Computed values

compound  space group  theory  remark  result  lab value
MgCdSi2P4  I-4, #82  r2SCAN  -  bulk modulus B 81 GPa  -
Li2NiTiO4  P2/m, #10  r2SCAN+U  -  net magnetic moment μ 0.00 μB/atom  -
CoNi7  Fm-3m, #225  r2SCAN  -  largest atomic magnetic moment 1.96 μB; saturation magnetization 0.95 T; unsigned degree of spin polarisation at EF 72 %  -
Pd2B  Pnnm  r2SCAN, at 300 K with vibrations  -  V(300 K) from r2SCAN with phonon contributions 12.83 Å³ per atom  volume 12.47 Å³/atom (diffraction)
Na3Ta12O31  Pm, #6  r2SCAN  -  average volume per atom 12.8 Å³ per atom  -
SnW2O8(010) surface  P2/c, #13  r2SCAN  -  surface energy 0.41 J/m^2  -
Co3(C2O4)(SeO3)2  C2/m, #12  r2SCAN+U  -  formation enthalpy -1.20 eV/atom  -
YIn3S6  P2_1/m, #11  HSE06 with spin-orbit coupling where it matters, averaged at 300 K, over all directions  -  average hole effective mass (HSE06) 1.39 m₀  -
CsCl-type MgHg  -  r2SCAN  -  average volume per atom 20.5 Å³ per atom  volume 20.35 Å³/atom (diffraction)
Cu2ScTe3  C2/m, #12  r2SCAN+rVV10  without scattering by electrons; metallic, and in good metals electrons carry most of the heat; the lattice part leaves out scattering by electrons, so may be too high  lattice thermal conductivity along the a axis at 300 K from the Boltzmann transport equation with r2SCAN 2.47 W m-1 K-1; phonon thermal conductivity along b at 300 K from r²SCAN Boltzmann transport calculations 3.35 W m-1 K-1; lattice thermal conductivity along the c axis at 300 K (BTE, r2SCAN) 1.75 W m-1 K-1; Tr(κL)/3 of the isotopically pure material at 300 K (BTE, r2SCAN functional) 2.58 W m-1 K-1; phonon thermal conductivity κph in the direction where it is highest, from the Boltzmann equation with r2SCAN at 300 K 3.35 W m-1 K-1  -
Zr2Te3  R-3, #148  r2SCAN  -  average volume per atom 28.9 Å³ per atom  -
Li5Fe3As2O10  P1, #1  r2SCAN+U  -  bulk modulus B 100 GPa  -
ilmenite zinc metastannate  -  HSE06  -  calculated minimum direct band gap 3.44 eV  band gap 3.7 eV (powder, optical absorption)
tetragonal spinel cobalt manganite  -  r2SCAN+U  -  mean linear CTE at 300 K (r2SCAN+U, full QHA) 7.3 ×10⁻⁶ K⁻¹; degree of cancellation of the positive thermal expansivity contribution by negative-γ phonon modes at T = 300 K (Hubbard-corrected r2SCAN) 1 %  CoMn2O4 (spinel, I41/amd): linear thermal expansion coefficient 7 10⁻⁶/K
Pb2ZrTiO6  Fm-3m  r2SCAN  -  density 8.16 g cm⁻³; crystal binding energy relative to isolated atoms 5.89 eV/atom  -
YNMO (Y2NiMnO6)  P2_1/c, #14  HSE06, on the structure from r2SCAN+U, of the electrons alone, at long wavelengths  -  refractive index 2.299; birefringence Δn 0.054  -
Ti4SnSi3  P2_1/m, #11  r2SCAN  -  formation enthalpy -0.58 eV/atom  -
La2Sn3Bi3(110) surface  Pmmm, #47  r2SCAN+rVV10  -  surface energy 0.71 J/m^2  -
skutterudite nickel triphosphide  -  r2SCAN  -  average volume per atom 14.8 Å³ per atom  volume 14.92 Å³/atom (diffraction)
Co3Al2Si(01-12) surface  P-3m1, #164  r2SCAN  -  work function 4.81 eV  -
lead chlorobromide (PbBrCl)  Pnma, #62  strained cells' stresses (r2SCAN+rVV10)  -  longitudinal (P-wave) modulus fed into AMSET 57 GPa  -
SrSn3S4  Pm, #6  a model fitted to full electron-phonon transport (PBEsol, on bands fitted to HSE06's, with spin-orbit coupling)  -  peak directionally averaged thermoelectric power factor for holes, predicted by a model fit to full matrix elements 7.8 μW/(cm K²)  -
Ba4HfTi3O12  I4mm  HSE06  -  density 6.69 g cm⁻³; energy relative to competing phases 8 meV atom⁻¹  -
CaMg2As2  P-3m1, #164  r2SCAN+rVV10 with the gap of HSE06, with independent particles  -  maximum principal index of refraction at λ = 1550 nm 2.89  -